DFT results

intermetallic YAu2In (11-20) (space group P6_3/mmc), 9.4 Å thick film by LDA (remark: doubtful: it includes the strain energy of another functional's geometry) → surface energy σ 1.43 J m-2
gamma-silicon nitride by r2SCAN → cell parameter a 7.730 angstrom [measured: a = 7.738 Å (cubic spinel (gamma), powder, quoted from earlier experiment)]
intermetallic MgFe4Rh5 (110) (space group P4/mmm), 6.3 Å thick film by HSE03 → work function 4.46 eV
strontium iodide (SrI2) (space group R-3m), freestanding sheet, 3-layer stack by rVV10 → electron effective mass 0.55 m₀
Cd4ZnSTe4 (space group Imm2), (100) surface, 4.4 Å film by HSE06 (remark: doubtful: it includes the strain energy of another functional's geometry) → surface energy σ 0.20 J m-2
In4Bi (space group C2/m) by rMS-RPBEl (remark: doubtful: it includes the strain energy of another functional's geometry) → formation energy from the elements 0.02 eV/atom
Sr7In3O2 (space group P2/m), neutral In vacancy (next to 12 Sr), 24-atom cell by r2SCAN+SOC → near-Fermi-level density of states (DOS, window half-width ≈ 0.4 eV) 0.346 states/eV per atom
InGa4NAs4 (space group R3m), neutral As vacancy (site 4 of 4), 40-atom cell by rev-vdW-DF2 → calculated HOMO-LUMO gap 0.000 eV
Pd2AuSn (space group P4/mmm), neutral Au-on-Pd antisite, 32-atom cell by BEEF-vdW (remark: doubtful: it relaxed to a cell whose proportions differ from the given one's by over 8%) → near-Fermi-level density of states (DOS, window half-width ≈ 0.4 eV) 0.498 states/eV per atom
Bi3Sb9Se10Cl2Te6 (space group P1), far pair by rVV10 (remark: doubtful: the cells may differ in a second way, such as a distortion that only some of them made, so their differences needn't come from the stated change) → energy change ΔE on forming the pair from isolated defects 0.060 eV
Sc6As2SeS (space group Pm) by PET-MAD-S 1.6 (machine-learned potential) → vt (polycrystal) 3.229 km/s, θD from elastic constants 386.7 K
intermetallic Ti2AgAu3 (space group Imma) by OFR2 → near-Fermi-level density of states (DOS, window half-width ≈ 0.4 eV) 0.491 states/eV per atom
cadmium zinc oxide CdZn5O6 (space group C222), neutral missing O atom (V_O) (next to 1 Cd and 3 Zn), vs. pure elements, 24 atoms/cell by r2SCAN → E_form 3.52 eV
iron cobalt gallium carbide Fe2CoGaC (space group P2/m), substitutional B impurity at the C site (B_C), 1 out of 6 by r2SCAN → near-Fermi-level density of states (DOS, window half-width ≈ 0.4 eV) 0.588 states/eV per atom, spin polarisation near the Fermi level -41.72 %, total spin magnetic moment of the cell 31.74 Bohr magnetons, largest local spin magnetic moment μ_spin 2.179 Bohr magnetons
Pd3PtNi6 (space group Pm) by PBEsol → near-Fermi-level density of states (DOS, window half-width ≈ 0.4 eV) 1.492 states/eV per atom, spin polarisation near the Fermi level -57.88 %, largest local spin magnetic moment μ_spin 0.782 Bohr magnetons, mixing energy relative to Pt2Ni3 and Pd2Ni3 in the Pm structure 4.566 meV per atom
CuGeF6 (space group P-1), neutral missing Cu atom (V_Cu), vs. pure elements, 32 atoms/cell by PBEsol → E_form 4.38 eV
intermetallic La5Zn3 (space group P4/mmm), neutral interstitial Zn (Zn_i), 32-atom simulation cell by r2SCAN → largest displacement magnitude among host-lattice atoms 0.864 angstrom
Ga5NPAs3 (space group Cm), (010) surface, 5.7 Å film by HSEsol → calculated Eg^dir 1.487 eV
lead cadmium tin telluride Pb3CdSn3Te7 (space group P1), neutral Te-on-Pb antisite (Te_Pb) (site 2 of 3), vs. pure elements, 28 atoms/cell by r2SCAN (remark: doubtful: the cells may differ in a second way, such as a distortion that only some of them made, so their differences needn't come from the stated change) → E_form 1.57 eV
intermetallic Ti4AuZn (space group P4/mmm), substitutional W impurity at the Ti site (W_Ti) (next to 8 Ti and 4 Zn), 1 out of 16 by rVV10 (remark: doubtful: it includes the strain energy of another functional's geometry) → energy of substitution 1.08 eV
RaPdO2 (space group Cmcm) by r2SCAN → cell parameter a 5.949 angstrom, length of lattice vector b 9.456 angstrom, c-axis length 5.303 angstrom
iron cobalt palladium arsenide FeCoPd2As2 (space group P-4m2) by r2SCAN (remark: doubtful) → elastic constant C13 117.0 GPa, elastic constant C33 218.2 GPa, elastic constant C44 18.95 GPa, largest local spin magnetic moment μ_spin 2.275 Bohr magnetons, Poisson's ratio (Voigt–Reuss–Hill average) 0.398, longitudinal sound velocity vl (polycrystalline) 4.395 km/s
intermetallic LaYPt2 (010) (space group Amm2), 7.6 Å thick film by HISS → calculated electronic band gap 0.00 eV
intermetallic SrZnGa2Sn (space group Imm2), neutral interstitial Sn (Sn_i), 25-atom simulation cell by r2SCAN → near-Fermi-level density of states (DOS, window half-width ≈ 0.4 eV) 0.288 states/eV per atom
Ir4SbAs3Te4 (space group P1) by r2SCAN0 (remark: doubtful: it includes the strain energy of another functional's geometry) → mixing energy relative to IrAsTe and IrSbTe in the Pca21 structure 21.74 meV per atom
PtPS (001) (space group P2_13), 11.6 Å thick film by r2SCAN → electron affinity χ 5.23 eV
iron aluminum boride Fe2AlB2 (space group P4/mbm), substitutional Pb impurity at the Al site (Pb_Al), 1 out of 6 by LDA → near-Fermi-level density of states (DOS, window half-width ≈ 0.4 eV) 0.575 states/eV per atom, spin polarisation near the Fermi level -29.33 %, total spin magnetic moment of the cell 14.46 Bohr magnetons, largest local spin magnetic moment μ_spin 1.256 Bohr magnetons
Rb2SiF6 (space group Fm-3m), (110) surface, 8.9 Å film by HSE06@PBE → ionization potential (IP) 9.86 eV
Ir3CoCe2B4C2 (space group C222) by MACE-MPA-0 (machine-learned potential) → formation energy from the elements -0.61 eV/atom
fergusonite yttrium niobate (space group C2/c), substitutional Al impurity at the Nb site (Al_Nb), 1 out of 4 by DD-r2SCANH → calculated largest Eg near the Fermi energy 2.980 eV, calculated HOMO-LUMO gap 2.798 eV, total spin magnetic moment of the cell 2 Bohr magnetons, largest local spin magnetic moment μ_spin 0.707 Bohr magnetons [measured: undoped YNbO4 (C2/c): band gap = 4.1 eV (powder, absorption edge and luminescence excitation)]
intermetallic Rh2AgZn3 (space group P4/mmm) by r2SCAN+SOC → near-Fermi-level density of states (DOS, window half-width ≈ 0.2 eV) 0.242 states/eV per atom
As2Sb2TeSe2 (space group Pm) by mBEEF (remark: doubtful: it includes the strain energy of another functional's geometry) → mixing energy relative to As2Sb2Te3 and As2Sb2Se3 in the R-3m structure 10.20 meV per atom